Simulation summary

monoclinic HfWO4 in Pc, biaxial ε_∥ = +0.5%, (001) plane by LDA → volume per atom 10.6 Å³/atom
TaAl3 in Pm-3m by SevenNet-0 (machine-learned potential) → volume per atom 16.0 Å³/atom [experimental value: TaAl3 (I4/mmm): volume 15.75 Å³/atom (293 K, diffraction)]